DFT results

FeSb2O4 (space group P42/mbc) by DFT-PBE → highest phonon at Γ with LO-TO splitting 677 cm⁻¹
AlB2-type ThSi2 by rVV10 → volume 20.9 Å³/atom; vs measured: volume = 19.35 Å³/atom (diffraction)
cubic Laves phase Pt2Pr by BEEF-vdW → formation energy -1.01 eV/atom
C15 Rh2Lu by DFT-r2SCAN → volume 17.0 Å³/atom; vs measured: volume = 16.99 Å³/atom (diffraction)
monoclinic YCl3 (space group C2/m) by DFT-PBE → volume 36.1 Å³/atom; vs measured: volume = 31.05 Å³/atom (diffraction)
cubic NaBrO3 (space group P2_13) by vdW-DF-cx → longitudinal speed of sound 3.96 km/s, transverse speed of sound 2.32 km/s, Debye temperature 309 K; vs measured: longitudinal speed of sound = 3.954 km/s (cubic, single crystal, 298 K, Hill average of single-crystal constants, adiabatic, ultrasonic pulse), transverse speed of sound = 2.235 km/s (cubic, single crystal, 298 K, Hill average of single-crystal constants, adiabatic, ultrasonic pulse), Debye temperature = 217 K (from elastic constants, BrO3 counted as one unit)
Tl6SeI4 (space group P4/mnc) by DFT-r2SCAN → cohesive energy 2.51 eV per atom
chalcopyrite CdGeAs2, on the r2SCAN+rVV10 structure by G0W0@r2SCAN → calculated band gap 0.43 eV; vs measured: band gap = 0.57 eV
monoclinic FePS3 (space group C2/m), on the r2SCAN+rVV10 structure by TASK → calculated band gap 0.60 eV
monoclinic Ta2K3AsS11 (space group Cc) by B3LYP (remark: it relaxed far from the starting structure) → calculated least direct gap 3.28 eV; vs measured: optical gap = 2.21 eV (powder, electronic absorption spectroscopy)
zinc-blende GaAs by BLYP → volume 25.1 Å³/atom; vs measured: volume = 22.59 Å³/atom (diffraction)
B1 KF, on the r2SCAN structure by LC-ωPBE → calculated band gap 13.99 eV; vs measured: band gap = 10.9 eV
orthorhombic Pb2V3O18Se5 (space group Pnma) by DFT-r2SCAN → spin moment of V 0.70 μB
3C-SiC by r2SCAN0 (remark: without LO-TO splitting) → highest zone-center phonon frequency 822 cm-1; vs measured: highest zone-centre phonon = 797.5 cm⁻¹ (3C (zinc blende), 292 K, FTIR reflectance)
orthorhombic Re2O7 (space group P2_12_12_1) by DFT (LDA) → volume 13.1 Å³/atom; vs measured: volume = 14.38 Å³/atom (diffraction)
marshite (CuI) by B3LYP → calculated band gap 2.74 eV; vs measured: band gap = 3.1 eV (γ, direct)